First-principles data

Formula; Symmetry; System; Method; Remark; Result; experiment
orthorhombic SrHfO3; Pnma; (001) surface, thickness t = 11.5 Å; DFT-r2SCAN; -; ionization potential 6.01 eV; -
MgV2O6; C2/m; (110) surface, 6.5 Å film; DFT (LDA); -; ionization potential 7.70 eV; -
Si2N2O; Cmc21; Ga_Si center, x_Ga = 8.33%; DFT (LDA); doubtful; "net spin moment of the cell 0.000 μB; largest spin moment on one atom 0.000 μB"; -
Sn3CGe2; P3m1; (11-20) surface, thickness t = 8.3 Å; DFT-PBE; -; "mean distance to the nearest neighbour 2.431 Å; distance between the film's outermost nuclei 7.432 Å; shortest distance between two atoms 2.115 Å"; -
2H-Ge; -; (10-10) surface, slab thickness 10.4 Å, H-passivated; DFT-PBEsol; -; electron affinity 3.62 eV; -
L12 Au3Ni; Pm-3m; (111) surface, 6.9 Å film; EAM (force field); -; surface energy 1.04 J/m²; -
Li3InGa; R3m; -; DFT-PBE; doubtful: it includes the strain energy of another functional's geometry; energy of formation -0.31 eV per atom; -
SnSi5C6; P3m1; B_C center (site 2 of 6), 1 in every 24 substituted; DFT-PBEsol; -; "lattice constant a 3.163 Å; lattice constant c 15.66 Å; mean distance from the doped site to its 4 nearest neighbours 1.958 Å; change in volume per atom 0.839 %"; -
CoFe; Pm-3m; (110) surface, thickness t = 4.0 Å; DFT-r2SCAN; doubtful: it includes the strain energy of another functional's geometry; surface energy 2.66 J/m²; -
YLuSe2F2; R-3m; (11-20) surface, thickness t = 6.1 Å; DFT-PBE; -; surface energy 0.72 J/m²; -
LaHg2; P6/mmm; Hg_La× center, supercell of 36 atoms; DFT-PBEsol; -; density of states within about 0.4 eV of the Fermi level 0.677 states/eV per atom; -
hexagonal diamond Si; -; (10-10) surface, slab thickness 10.0 Å, H-passivated; HSEsol; -; ionization potential 4.99 eV; -
MgSn5O6; Pm; sheet, 2 layers; DFT (LDA); -; hole mass (harmonic mean over directions) 1.690 m_e; -
Mg2Si; Fm-3m; neutral Mg vacancy, 24-atom cell; DFT-HSE06; doubtful: the moment doesn't fit the electron count, so bands are partly filled on this k-mesh; "theoretical widest gap near the Fermi level 0.482 eV; theoretical gap between filled and empty levels 0.000 eV; net spin moment of the cell 0.750 μB; largest spin moment on one atom 0.066 μB"; undoped Mg2Si (Fm-3m): band gap 0.78 eV (optical indirect gap)
Al7P2As5; R3m; neutral Al vacancy (site 4 of 7), 56-atom cell; AM05; doubtful: the moment doesn't fit the electron count, so bands are partly filled on this k-mesh; "net spin moment of the cell 1.222 μB; largest spin moment on one atom 0.234 μB"; -
ordered PbS0.5Se0.5; P4/mmm; (110) surface, thickness t = 9.0 Å; DFT-PBEsol; -; electron affinity 3.77 eV; -
baddeleyite-type TaNO; -; (001) surface, thickness t = 10.3 Å; vdW-DF-C09; doubtful: it includes the strain energy of another functional's geometry; surface energy 2.21 J/m²; -
ordered Al0.5In0.5Te0.5Se0.5; -; ultrathin sheet; DFT (LDA); -; theoretical band gap 1.19 eV; -
NiSi2; Fm-3m; neutral Si vacancy, 24-atom cell, Si-rich; MACE-MPA-0 (machine-learned potential); -; defect formation energy 0.70 eV; -
CrMnSe2; P-3m1; (10-10) surface, thickness t = 13.2 Å; DFT-PBE; not the ground state; "mean distance to the nearest neighbour 2.611 Å; distance between the film's outermost nuclei 12.12 Å; shortest distance between two atoms 2.591 Å"; -
V2CrTa3C6; P-6; -; r²SCAN+rVV10; -; volume 10.8 Å³ per atom; -
BAs; P63/mmc; sheet, 1 layer; DFT-r2SCAN; -; electron affinity 4.13 eV; -
Cu3TaSe2S2; Cmm2; -; PBE+SOC; doubtful: it includes the strain energy of another functional's geometry; energy of formation -0.57 eV per atom; -
ordered Na0.5Li0.5S; P3m1; V_Li× center (site 2 of 4), supercell of 48 atoms; DFT-PBE; -; "mean outward shift of the defect site's first shell of neighbours 0.140 Å; largest shift of a host atom 0.203 Å"; -
La3Y; P63/mmc; Ca_Y center, 1 in every 6 substituted; DFT-PBE; -; substitution energy 0.12 eV; -
AgAuCuSn; P3m1; (11-20) surface, thickness t = 8.4 Å; DFT-r2SCAN; -; work function 4.50 eV; -
ordered Hf0.6Zr0.4N; R-3m; V_N× center (site 1 of 3), supercell of 30 atoms; optB88-vdW; -; density of states within about 0.4 eV of the Fermi level 0.321 states/eV per atom; -
FeCoNi2B4; Pm; Fe_Ni× center (site 2 of 2), 32-atom simulation cell, with respect to the elemental phases; DFT-PBE; doubtful: it includes the strain energy of another functional's geometry; defect formation energy -0.31 eV; -
NiFe; Cmmm; -; DFT-PBE; -; net moment 1.64 μB per atom; Fe0.5Ni0.5 (alloy, Fm-3m): saturation moment per atom 1.65 μB (magnetisation)
IrNi2Au; Pmmm; (110) surface, thickness t = 4.3 Å; DFT-PBE; -; "density of states within about 0.2 eV of the Fermi level 1.474 states/eV per atom; spin polarisation near the Fermi level -23.36 %; largest spin moment on one atom 0.718 μB"; -
ordered In0.5Ga0.5S; R3m; ultrathin sheet, 4L; r²SCAN+rVV10; doubtful; electron affinity 5.52 eV; -
Rb4VS4; P-43m; v_V× center, supercell of 36 atoms; DFT-PBE; -; "density of states within about 0.4 eV of the Fermi level 0.214 states/eV per atom; spin polarisation near the Fermi level -45.01 %; net spin moment of the cell 0.999 μB; largest spin moment on one atom 0.126 μB"; -